| Formula | Symmetry | Case | Functional | Theoretical lowest direct bandgap [eV] | experiment |
|---|---|---|---|---|---|
| C3H12GaN | R3m, rhombohedral | - | HSEsol | 6.835 | - |
| MoO3 | P63 | - | HSE06 | 3.833 | MoO3 (orthorhombic alpha-MoO3, Pnma): smallest direct gap = 3.2 eV (nanostructure, diffuse reflectance spectroscopy) |
| PdCs2S2 | Cmc21, orthorhombic | (100) biaxial strain, ε_∥ = -3.6%, ε_⊥ = 0 | GW (G₀W₀@PBE) | 2.442 | - |
| ordered PbZr0.5Ti0.5O3 | P4/mmm, tetragonal | - | DD-r2SCANH | 2.979 | - |
| ZrCs2Br5Cl | I4mm, tetragonal | - | HSE06 | 4.036 | - |
| NaHg2GaS4 | I-42m | - | DD-r2SCANH | 1.897 | - |
| Y4C3 | I-43d, cubic | under 1.5 GPa pressure | mTASK | 1.139 | - |
| ordered CuIn0.5Al0.5SSe | P1, triclinic | under 1.5 GPa pressure | rSCAN | 1.003 | - |